ScAg2Al3 (P6/mmm, #191) by GGA-PBEsol => average volume per atom 18 Å^3/atom
rock salt ZnSe by HSE06 hybrid DFT => average volume per atom 19 Å^3/atom; vs measured: ZnSe (F-43m): volume 22.55 Å³/atom (diffraction)
Ti2Ag (I4/mmm, #139) by EAM (force field) => average volume per atom 18 Å^3/atom
PtPdNi2SiGe3 (Pm, #6) by MACE-MPA-0 (machine-learned potential) => average volume per atom 15 Å^3/atom
Sn2Pb3Se5S (C2/m, #12) by GGA-PBEsol => average volume per atom 28 Å^3/atom
Zr2Co2Ga (C2/m, #12) by r2SCAN meta-GGA => average volume per atom 16 Å^3/atom
GeSbSe3 (R-3) by rev-vdW-DF2 => average volume per atom 27 Å^3/atom
RbCrF6 (R-3, #148) by BLYP => average volume per atom 17 Å^3/atom
Hf2CoGe2 (P4/mbm) by r2SCAN+rVV10 => average volume per atom 16 Å^3/atom
Ti2CoNiGe2 (Pmc2_1, #26) by PET-OMat-S (machine-learned potential) => average volume per atom 14 Å^3/atom
Ti2Co3Al2 (R3m, #160) by GGA-PBEsol => average volume per atom 13 Å^3/atom
PtB (Fmmm, #69) by MACE-MPA-0 (machine-learned potential) => average volume per atom 14 Å^3/atom; vs measured: PtB (P63/mmc): volume 9.91 Å³/atom (diffraction)
NaNbRhIn (F-43m, #216) by SevenNet-l3i5 (machine-learned potential) => average volume per atom 18 Å^3/atom
Rb4Cd4O2SeS3 (P1, #1) by MACE-MPA-0 (machine-learned potential) => average volume per atom 27 Å^3/atom
MgGa2Se2Te2 (C2) by r2SCAN meta-GGA => average volume per atom 29 Å^3/atom
BaCuGe3 (I4mm, #107) by r2SCAN+SOC => average volume per atom 21 Å^3/atom
HfCoAl (P-62m, #189) by PET-OMat-S (machine-learned potential) => average volume per atom 15 Å^3/atom
CsCl-type PdAl by EAM (force field) => average volume per atom 16 Å^3/atom
In2Ga3P5 (Imm2, #44) by GFN1-xTB (tight binding) => average volume per atom 24 Å^3/atom
Ti2Cu3Al (P6_3/mmc, #194) by MACE-MPA-0 (machine-learned potential) => average volume per atom 14 Å^3/atom
HfRhCoGa (F-43m, #216) by MACE-MPA-0 (machine-learned potential) => average volume per atom 15 Å^3/atom
Fe4Al3Si (P4/mmm, #123) by PET-OMat-S (machine-learned potential) => average volume per atom 11 Å^3/atom
Ba3CaTe4 (Cmmm, #65) by GGA-PBEsol => average volume per atom 39 Å^3/atom
La2NiGaSi2 (Imm2, #44) by r2SCAN meta-GGA => average volume per atom 22 Å^3/atom
Pb3Sn2Se4Te (R3m, #160) by HSE06 hybrid DFT => average volume per atom 30 Å^3/atom
Y4Au2MgGa (C2/m, #12) by PET-MAD-S 1.6 (machine-learned potential) (remark: doubtful) => average volume per atom 24 Å^3/atom
CaO3 (Aea2) by GGA-PBEsol => average volume per atom 12 Å^3/atom
MgSc3Au2 (P4/mmm, #123) by r2SCAN+SOC => average volume per atom 21 Å^3/atom
Ti2NbRu3 (P4/mmm) by GGA-PBEsol => average volume per atom 15 Å^3/atom
BeCdSnSiP4 (I-4) by GGA-PBEsol => average volume per atom 20 Å^3/atom
Ba2CaRuO6 (Fm-3m, #225) by MACE-MPA-0 (machine-learned potential) (remark: not the ground state) => average volume per atom 15 Å^3/atom
La4BiAs2Te (P2/m, #10) by PET-OMAD-S (machine-learned potential) => average volume per atom 32 Å^3/atom